Computed values

## triclinic C₁₀H₆S₂ (space group P1̄, no. 2), under an applied pressure of 1.5 GPa
HSE06+D3 results
volume: 10.5 Å³ per atom
expt.: C10H6S2 (P-1) at ambient pressure: volume = 11.80 Å³/atom (298 K, diffraction)

## monoclinic FeAuAs₄ (space group P2/m, no. 10)
AM05+SOC results
density of states within about 0.2 eV of the Fermi level: 0.417 states/eV per atom

## Rb2CaMgSb2 (space group P-4m2)
HSE06 results
computed band gap: 1.77 eV

## tetragonal Nb₄MoGa (space group P4/mcc, no. 124), lattice fixed to that of Hf₄MoGa
LDA results
density of states within about 0.4 eV of the Fermi level: 1.257 states/eV per atom

## orthorhombic C₄H₁₀N₂O₄ (space group P2₁2₁2₁, no. 19), under an applied pressure of 8 GPa
r2SCAN+D3(BJ) results
lattice constant a: 5.189 Å
lattice constant b: 9.495 Å
lattice constant c: 10.47 Å
density: 1.934 g/cm³
mean distance to the nearest neighbour: 1.088 Å
shortest distance from C to its first shell of neighbours: 1.081 Å
expt.: C4H10N2O4 (P212121): a = 5.593, b = 9.827, c = 11.808 Å (diffraction, on the paper's own axes)

## tetragonal Co₂AuSn (space group P4/mmm, no. 123)
PBEsol results
formation energy: 0.09 eV per atom

## monoclinic Pb₃GeTeSSe₂ (space group C2/m, no. 12)
HSE06 results
computed smallest direct gap: 0.812 eV

## WRu3 (space group Pm-3m)
HSE06 results
volume: 13.8 Å³ per atom

## trigonal SnPb₅Se₅Te (space group P3m1, no. 156)
PET-MAD-S 1.6 (machine-learned potential) results
bulk modulus: 46 GPa

## orthorhombic SrSn₃Ti₄O₁₂ (space group Amm2, no. 38)
MACE-MPA-0+D3(BJ) (machine-learned potential) results
volume: 13.8 Å³ per atom

## cubic Ca₂AlNbO₆ (space group Fm3̄m, no. 225)
PBEsol results
formation energy: -3.09 eV per atom

## monoclinic ordered Cs₀.₅Rb₀.₅IO₃ (space group Pm, no. 6), lattice fixed to that of CsKI₂O₆
DD-RSH-CAM results
computed band gap: 5.69 eV

## α-oxygen (O), +1% [010] uniaxial strain
BEEF-vdW results
remark: doubtful: a reported test of magnetic order or of stability may not show what is said of it
net magnetic moment: 1.00 μB per atom

## tetragonal TaWCo₆ (space group I4mm, no. 107)
HSE06 results
density of states within about 0.2 eV of the Fermi level: 0.265 states/eV per atom

## tetragonal K₂UO₄ (space group I4/mmm, no. 139), (100)-plane biaxial strain: +1%
AK13 results
mean electronic relative permittivity: 3.487
long-wavelength refractive index (mean over directions): 1.867

## orthorhombic C₁₂H₁₄Ru (space group P2₁2₁2₁, no. 19), under an applied pressure of 4.5 GPa
rVV10 results
remark: without LO-TO splitting
highest zone-center phonon frequency: 3168 cm⁻¹

## cubic RhRu₇ (space group Fm3̄m, no. 225)
MACE-MPA-0 (machine-learned potential) results
volume: 14.0 Å³ per atom

## CdHg2Zn2S5 (space group R3m)
LDA results
remark: doubtful: it includes the strain energy of another functional's geometry
formation energy: -0.54 eV per atom

## TiMoSiC3 (space group P3m1)
PET-OMat-S (machine-learned potential) results
volume: 12.2 Å³ per atom

## FeSi2 (space group Fm-3m), +1.5% shear strain between [110] and [001]
HSE06 results
density of states within about 0.2 eV of the Fermi level: 0.598 states/eV per atom
mean Fermi velocity: 6.723 10⁵ m/s

## monoclinic SrAuS₂ (space group C2/m, no. 12)
LC-ωPBE results
computed smallest direct gap: 6.245 eV

## orthorhombic IrAsS (space group Pmn2₁, no. 31)
r2SCAN results
onset of strong absorption (10 per μm): 2.161 eV
reflectance at 589 nm: 41.99 %
refractive index at 589 nm: 4.652
extinction coefficient at 589 nm: 0.364
refractive index at 193 nm: 1.835
extinction coefficient at 193 nm: 2.352

## tetragonal Sr₂LaSnO (space group P4/mmm, no. 123)
HSE06 results
computed band gap: 0.00 eV

## Sc3CuSnSe7 (space group P63)
PBEsol results
volume: 21.4 Å³ per atom

## trigonal ordered Cd₀.₁₂₅Mg₀.₈₇₅S₀.₇₅Se₀.₂₅ (space group P3m1, no. 156)
r2SCAN results
formation energy: -1.50 eV per atom

## beta-cristobalite SiO₂ (space group I4̄2d, no. 122), +6.75% shear, axes [100] and [001]
LDA results
mean electron effective mass: 0.82 electron masses
expt.: SiO2 (amorphous): electron mass = 0.5 m_e (film, tunnelling effective mass, thermally grown thin oxide, Fowler-Nordheim tunnelling)

## Zr₂GeC MAX phase, (0001)-plane biaxial strain: +0.75%
PET-OMAD-S (machine-learned potential) results
energy relative to the unstrained cell: 1.515 meV/atom
mean in-plane stress, positive in tension: 1.990 GPa

## trigonal SnW₂S₈ (space group P3̄m1, no. 164)
r2SCAN+D3(BJ) results
formation energy: -0.23 eV per atom

## tetragonal Tl₂SiSTe₂ (space group I4mm, no. 107)
PET-OMat-S (machine-learned potential) results
volume: 32.7 Å³ per atom

## cubic IrNi₇ (space group Fm3̄m, no. 225)
LDA results
net magnetic moment: 0.40 μB per atom

## monoclinic Co₃NiGe₄ (space group Pm, no. 6), lattice fixed to that of Ir₃NiGe₄
BEEF-vdW results
computed band gap: 0.00 eV

## tetragonal MnFePdNi₉ (space group P4mm, no. 99)
WC results
net magnetic moment: 0.98 μB per atom